{"formula": "NiCu4", "sg": "No. 139", "xc": "EAM (force field)", "mean atomic volume [Å³ per atom]": 12}
{"formula": "Na8Cu5O10", "sg": "No. 8", "case": "neutral point defect Vac_Cu (site 2 of 3), 46-atom host supercell", "xc": "HSE06", "D(E) averaged from about 0.4 eV below to about 0.4 eV above EF [states/eV per atom]": 0.080, "spin polarization near EF [%]": 50.04, "total spin moment ms of the cell [μ_B]": 3, "highest spin magnetic moment among all atomic sites [μ_B]": 0.683}
{"formula": "elpasolite Cs2NaInBr6", "case": "neutral point defect Cs_i, relative to the pure elements, supercell of 30 atoms", "xc": "HSE06", "remark": "doubtful: it includes the strain energy of another functional's geometry", "ΔEf [eV]": 0.3}
{"formula": "TaWCN", "sg": "No. 187", "xc": "PET-OMAD-S (machine-learned potential)", "formation energy per atom [eV per atom]": -0.6}
{"formula": "MgAl2TiO6", "sg": "No. 146", "case": "point defect S_O (site 1 of 2), substitution level 1/24", "xc": "optB86b-vdW", "remark": "doubtful: it includes the strain energy of another functional's geometry", "substitution energy [eV]": 5.3}
{"formula": "TiCrP", "sg": "No. 189", "xc": "PBEsol", "mean atomic volume [Å³ per atom]": 12, "measured": "volume 12.96 Å³/atom (diffraction)"}
{"formula": "Ni2SnSb", "sg": "No. 59", "case": "(0 0 1) surface, 13.5 Å thin film", "xc": "r²SCAN", "D(E) averaged from about 0.2 eV below to about 0.2 eV above EF [states/eV per atom]": 0.557}
{"formula": "WPd4Au", "sg": "No. 47", "xc": "r²SCAN+D3(BJ)-ATM+SOC", "D(E) averaged from about 0.2 eV below to about 0.2 eV above EF [states/eV per atom]": 0.533}
{"formula": "stannite-type Ag2ZnSnS4", "case": "point defect Nb_Ag, substitution level 1/10", "xc": "SCAN+rVV10", "computed widest band gap in the vicinity of the Fermi level [eV]": 0.262, "computed energy of the lowest unoccupied state relative to the highest occupied state [eV]": 0.000}
{"formula": "Au2Pd3Sn2", "sg": "C2/m", "case": "(001) surface, 6.5 Å film", "xc": "HSE06", "remark": "doubtful: it includes the strain energy of another functional's geometry", "E_surf [J/m^2]": 0.9}
{"formula": "RbSb2Se4", "sg": "P-1", "case": "(001) surface, 9.3 Å film", "xc": "PET-OMat-S (machine-learned potential)", "E_surf [J/m^2]": 0.1}
{"formula": "In2Ga2P3As", "sg": "No. 38", "case": "neutral point defect Vac_Ga (next to 2 As and 2 P), 32-atom host supercell", "xc": "HSE06", "remark": "doubtful: a hybrid seldom loses a moment, so this one has probably kept a false state from its start", "computed widest band gap in the vicinity of the Fermi level [eV]": 1.087, "computed energy of the lowest unoccupied state relative to the highest occupied state [eV]": 0.000, "total spin moment ms of the cell [μ_B]": 0.000, "highest spin magnetic moment among all atomic sites [μ_B]": 0.000}
{"formula": "Mo2Sb3", "sg": "No. 12", "case": "(1 0 0) surface, 11.8 Å thin film", "xc": "PBEsol", "work function Φ [eV]": 4.8}
{"formula": "Y3NiIn3Sn2", "sg": "No. 189", "xc": "SevenNet-0 (machine-learned potential)", "mean atomic volume [Å³ per atom]": 24}
{"formula": "Co3RhNi4Cu6", "sg": "Pm", "xc": "BEEF-vdW", "remark": "doubtful: it includes the strain energy of another functional's geometry", "formation energy referenced to the R-3m phases of Co2Ni2Cu3 and Rh2Ni2Cu3 [meV/atom]": 1.959}
{"formula": "InGaS2", "sg": "No. 11", "case": "(0 1 0) surface, 11.0 Å thin film", "xc": "HSE06", "VBM depth below vacuum [eV]": 5.2}
{"formula": "Hf3Ni2Si2Ge2", "sg": "No. 8", "xc": "PET-OMat-S (machine-learned potential)", "mean atomic volume [Å³ per atom]": 16}
{"formula": "Ti2MoGe6", "sg": "No. 21", "case": "point defect Ta_Ti, substitution level 1/8", "xc": "PBEsol", "D(E) averaged from about 0.4 eV below to about 0.4 eV above EF [states/eV per atom]": 0.365}
{"formula": "CuSnSb2", "sg": "I-42d", "case": "(110) surface, 6.5 Å film", "xc": "PET-OMAD-S (machine-learned potential)", "E_surf [J/m^2]": 0.5}
{"formula": "Ti2Pt3Zn2", "sg": "No. 166", "case": "(10-11) surface, 11.2 Å thin film", "xc": "MACE-MPA-0 (machine-learned potential)", "E_surf [J/m^2]": 1.6}
{"formula": "NiAgIn2", "sg": "No. 44", "xc": "HISS", "D(E) averaged from about 0.2 eV below to about 0.2 eV above EF [states/eV per atom]": 0.350, "Fermi-surface average of vF [10⁵ m/s]": 9.391}
{"formula": "MnRh3Al4", "sg": "No. 123", "xc": "PBEsol", "D(E) averaged from about 0.4 eV below to about 0.4 eV above EF [states/eV per atom]": 0.420, "spin polarization near EF [%]": -44.67, "highest spin magnetic moment among all atomic sites [μ_B]": 1.653}
{"formula": "Mn2FeGa", "sg": "No. 225", "case": "neutral point defect Vac_Ga, 32-atom host supercell", "xc": "PBEsol", "D(E) averaged from about 0.4 eV below to about 0.4 eV above EF [states/eV per atom]": 1.087, "spin polarization near EF [%]": 28.84, "total spin moment ms of the cell [μ_B]": 51.71, "highest spin magnetic moment among all atomic sites [μ_B]": 2.490}
{"formula": "CuCrGeS4", "sg": "No. 12", "case": "neutral point defect Ge_S (next to 1 Cr, 1 Cu and 2 Ge), relative to the pure elements, supercell of 28 atoms", "xc": "LDA", "remark": "doubtful: it includes the strain energy of another functional's geometry", "ΔEf [eV]": 2.4}
{"formula": "Hf3AuCu2Zn3", "sg": "No. 189", "case": "(10-10) surface, 6.0 Å thin film", "xc": "MACE-MPA-0 (machine-learned potential)", "E_surf [J/m^2]": 1.8}
{"formula": "Ba2GeO2Te2", "sg": "No. 11", "case": "(1 1 0) surface, 9.3 Å thin film", "xc": "HSE06", "computed E_gap [eV]": 1.7}
{"formula": "TiNi2Sn", "sg": "Fm-3m", "xc": "HSE06", "D(E) averaged from about 0.2 eV below to about 0.2 eV above EF [states/eV per atom]": 0.386, "Fermi-surface average of vF [10⁵ m/s]": 4.728}
{"formula": "TlCdInBr6", "sg": "P312", "case": "(11-20) surface, 7.0 Å film", "xc": "LDA", "E_vac − E_CBM [eV]": 4.4}
{"formula": "HfGeSe", "sg": "No. 129", "case": "point defect Br_Se, substitution level 1/16", "xc": "HSE06", "remark": "doubtful: it includes the strain energy of another functional's geometry", "substitution energy [eV]": 1.5}
{"formula": "Mg3HgS4", "sg": "No. 65", "case": "point defect N_S (next to 2 Hg and 4 Mg), substitution level 1/16", "xc": "r²SCAN", "remark": "doubtful", "substitution energy [eV]": 3.5}
{"formula": "Hf6SnC", "sg": "No. 148", "case": "(11-20) surface, 4.2 Å thin film", "xc": "PET-OMAD-S (machine-learned potential)", "E_surf [J/m^2]": 1.8}
{"formula": "stishovite (SiO2)", "case": "point defect Re_Si, substitution level 1/16", "xc": "r²SCAN", "computed widest band gap in the vicinity of the Fermi level [eV]": 2.540, "computed energy of the lowest unoccupied state relative to the highest occupied state [eV]": 0.574, "measured": "undoped SiO2 (P42/mnm): optical gap 8.75 eV (single crystal, 290 K, optical absorption threshold)"}